AM05 gives LaSc4Ga5 in P4/mmm (remark: doubtful: it includes the strain energy of another functional's geometry) a formation energy of -0.6 eV atom⁻¹. DFT-PBEsol gives ZrV6Mn2 in C2/m a Θ_D (elastic) of 352.0 K. MACE-MPA-0 (machine-learned potential) predicts that Ge5SSe2Te2 in R-3m (at p = 4 GPa) has a V/N of 22 Å³/atom. DFT-r2SCAN predicts that K2IrF6 in P-3m1 has a net magnetization of 0.1 μB per atom. DFT-r2SCAN predicts that InGa3P2Sb2 in Cmm2 (under uniaxial strain of +3% in the [100] direction) has a strain energy E_s of 6.482 meV/atom and a uniaxial tensile stress (negative in compression) of 2.673 GPa. DFT-HSE06 predicts that FeNiSi in P63/mmc (remark: doubtful) has a V/N of 12 Å³/atom. SevenNet-0 (machine-learned potential) predicts that La2Ir3PdSi4 in P-4m2 has a min. optical phonon freq. at Γ (imag. as negative) of 49.09 cm^-1. r2SCAN+D3(BJ) predicts that Hf2ZrTiSe8 in P2 ((100) plane strained biaxially by +0.8%) has a V/N of 25 Å³/atom. DFT-PBEsol predicts that MnNi5Ga4 in P4/mmm has a density of states within about 0.2 eV of the Fermi energy of 0.516 states/eV per atom, a spin polarization P close to the Fermi level of -11.20 % and a maximum atom-resolved spin moment of 3.394 μB. SCAN predicts that Pb2SnSSe2 in P-3m1 (remark: doubtful: it includes the strain energy of another functional's geometry) has a formation energy of -0.5 eV atom⁻¹. PET-MAD-S 1.6 (machine-learned potential) gives AuCu I (uniaxial [110] strain of +1.6%, laterally clamped) a strain energy E_s of 2.048 meV/atom and a uniaxial tensile stress (negative in compression) of 2.767 GPa. DFT-PBEsol predicts that CeNi in Pm-3m has a K_0 of 89 GPa. In experiments on CeNi (Cmcm), the bulk modulus is 22 GPa (powder, 298 K, X-ray diffraction in a diamond anvil cell). HSE06@PBE predicts that cristobalite SiO2 in P41212 has a computed band-gap energy of 7.5 eV. Experiment gives SiO2 (phase not stated) a band gap of 9.0 eV (300 K). N12 gives C2H4N2NiS4 in P21/c (remark: doubtful) a harmonic mean of the directional hole effective masses of 7.866 mₑ. PET-OMat-S (machine-learned potential) gives In3Ag2Co2Sb3 in P3m1 (under uniaxial strain of -2.4% in the [1-100] direction) a strain energy E_s of 2.319 meV/atom and a uniaxial tensile stress (negative in compression) of -1.339 GPa. DFT-r2SCAN gives TaMoCo in P3m1 a formation energy of 0.3 eV atom⁻¹. PET-MAD-S 1.6 (machine-learned potential) predicts that Pb4Zn2Se5Te in P3m1 has a formation energy of -0.5 eV atom⁻¹. SevenNet-0 (machine-learned potential) predicts that Cs2CeI6 in P-3m1 has a V/N of 51 Å³/atom. rVV10 gives MgMnSi in P4/nmm (under uniaxial strain of +2.4% in the [001] direction) a density of states within about 0.2 eV of the Fermi energy of 0.543 states/eV per atom, a spin polarization P close to the Fermi level of -2.96 %, a maximum atom-resolved spin moment of 1.887 μB, a magnetocrystalline anisotropy per atom (positive favours an easy axis over an easy plane) of 0.079 meV/atom, a uniaxial magnetocrystalline anisotropy constant K_u (positive for easy axis) of 0.798 MJ/m³ and an atomic orbital magnetic moment (most magnetic element) of 0.031 μB. rMS-RPBEl predicts that GaIn4AsP4 in R3m has a harmonic mean of the directional hole effective masses of 0.137 mₑ. HSE06@PBE gives BaSrZr2O6 in P4/mmm a computed band-gap energy of 5.1 eV. DFT-r2SCAN predicts that Fr2AsOF5 in I4mm (under uniaxial strain of -1.6% in the [110] direction) has an effective mass of electrons of 0.66 mₑ. HSE03 predicts that PdAuGa2 in P4/mmm has a density of states within about 0.2 eV of the Fermi energy of 0.241 states/eV per atom. BEEF-vdW predicts that BaAu in Pm-3m has a density of states within about 0.2 eV of the Fermi energy of 0.903 states/eV per atom, a mean Fermi speed of 5.679 10⁵ m/s, a G_H of 13.79 GPa, an isotropic Young's modulus in the Voigt–Reuss–Hill (VRH) scheme of 35.95 GPa, an energy relative to the Pnma phase of 13.41 meV/atom and a ν_VRH of 0.303.